DFT results

DFT (r2SCAN) run on Cr3MoV4 in Pmmm, no. 47 finished: d(log moment)/d(log volume) = 5.93, K = 138 GPa
DFT (r2SCAN) run on Sc2MnZn3 in P63/mmc finished: d(log moment)/d(log volume) = 0.65, K = 86.1 GPa
DFT (r2SCAN) run on AuNi2Pd6 in C2/m, no. 12 finished: d(log moment)/d(log volume) = 0.13, K = 173 GPa
DFT (r2SCAN) run on NNi8 in Fm-3m, no. 225 finished: d(log moment)/d(log volume) = 2.09, K = 220 GPa
DFT (r2SCAN) run on EuH3Li in Pm-3m, no. 221 finished: d(log moment)/d(log volume) = 0.00, K = 48.6 GPa
DFT (r2SCAN) run on AlMnPtRh in I-4m2, no. 119 finished: d(log moment)/d(log volume) = 0.41, K = 197 GPa
DFT (r2SCAN) run on FeCo3 in P-1 finished: d(log moment)/d(log volume) = 0.38, K = 204 GPa
DFT (r2SCAN) run on BiTiZn in I4/mmm, no. 139 finished: d(log moment)/d(log volume) = 6.42, K = 69.7 GPa
DFT (r2SCAN) run on Mn2NPY in Cmcm, no. 63 finished: d(log moment)/d(log volume) = 1.28, K = 113 GPa
DFT (r2SCAN) run on VCrAs2 in Pmc21 finished: d(log moment)/d(log volume) = 0.95, K = 94.3 GPa
DFT (r2SCAN) run on FeNdSi2 in Cmcm, no. 63 (remark: 4f moments left out) finished: d(log moment)/d(log volume) = 1.46, K = 104 GPa
DFT (r2SCAN) run on Hf3Rh2Ti in P4/mmm, no. 123 finished: d(log moment)/d(log volume) = 1.22, K = 154 GPa
r2SCAN+U run on orthorhombic La-327 in Cmcm, no. 63 finished: d(log moment)/d(log volume) = 0.52, K = 154 GPa [experimental value: bulk modulus 143.6 GPa (bilayer Ruddlesden-Popper (2222), single crystal, high-pressure single-crystal XRD)]
DFT (r2SCAN) run on TiMnPt6 in P4/mmm finished: d(log moment)/d(log volume) = 0.40, K = 241 GPa
DFT (r2SCAN) run on Cu4O9P2 in P-1, no. 2 finished: d(log moment)/d(log volume) = 0.04, K = 70.4 GPa
r2SCAN+rVV10 run on Ag2AlMnSe4 in I-4, no. 82 finished: d(log moment)/d(log volume) = 0.51, K = 58.9 GPa